Computed values

Al2Zn2Se3Te2 [P-3m1, No. 164]; r2SCAN+D3(BJ) (remark: without LO-TO splitting); highest-frequency Γ mode without LO–TO splitting 468 cm^-1
Na2GeBr4 [Cmmm], on the lattice of Na2SnBr4; PBEsol (remark: without LO-TO splitting); highest-frequency Γ mode without LO–TO splitting 189 cm^-1
Cd2MgS2Se [Imm2, No. 44]; PET-OMAD-S (machine-learned potential) (remark: without LO-TO splitting); highest-frequency Γ mode without LO–TO splitting 331 cm^-1
RbCl2 [C2/m], on the lattice of CsCl2; HISS (remark: without LO-TO splitting); highest-frequency Γ mode without LO–TO splitting 513 cm^-1
barium disilicide [P6/mmm, No. 191], +1% strain along the [11-20] axis, no transverse cell relaxation; PBEsol (remark: without LO-TO splitting); highest-frequency Γ mode without LO–TO splitting 427 cm^-1 [observed: BaSi2 (orthorhombic, Pnma): highest zone-centre phonon = 486 cm⁻¹ (film, Raman microscopy)]
Sr3SSe2 [P-3m1, No. 164], +1% [1-100] uniaxial strain; PBEsol (remark: without LO-TO splitting); highest-frequency Γ mode without LO–TO splitting 229 cm^-1
MgTa3 [P4/mmm, No. 123]; r²SCAN (remark: without LO-TO splitting); highest-frequency Γ mode without LO–TO splitting 284 cm^-1
CdIn2SiN4 [I-42m], at 5 GPa; PBEsol (remark: without LO-TO splitting); highest-frequency Γ mode without LO–TO splitting 799 cm^-1